Sr4ZrPb3O12 (P-1), +0.8% biaxial strain in the (010) plane; r2SCAN+SOC; mean atomic volume 14.6 Å3/atom
AsSeCl (P21/m); vdW-DF3-opt2; mean atomic volume 24.4 Å3/atom
GaIn2LaO6 (R-3); DFT (LDA); mean atomic volume 13.9 Å3/atom
Rb2LiAlF6 (Fm-3m); DFT (LDA); theoretical band gap 7.86 eV
Ba3GeS5 (P-43m); DFT-PBEsol; mean atomic volume 31.1 Å3/atom [experiment: Ba3GeS5 (Pnma): volume = 27.49 Å³/atom (296 K, diffraction)]
Pb5Si3 (Cm); PET-OMAD-S (machine-learned potential); min. optical phonon freq. at Γ (imag. as negative) 14.18 cm^-1
Li2CdI4 (I-42m); BEEF-vdW; mean atomic volume 39.4 Å3/atom
CoGe2NiSi2 (R-3m); DFT-PBEsol; elastic stiffness constant C33 246.6 GPa; elastic stiffness constant C44 55.09 GPa; direction-averaged Drude plasma frequency 5.227 eV; unscreened plasma energy in the basal plane 5.345 eV; intraband plasma frequency ωp (E ∥ c) 4.984 eV; product of resistivity and electron mean free path, averaged over directions 16.07 10⁻¹⁶ Ω m²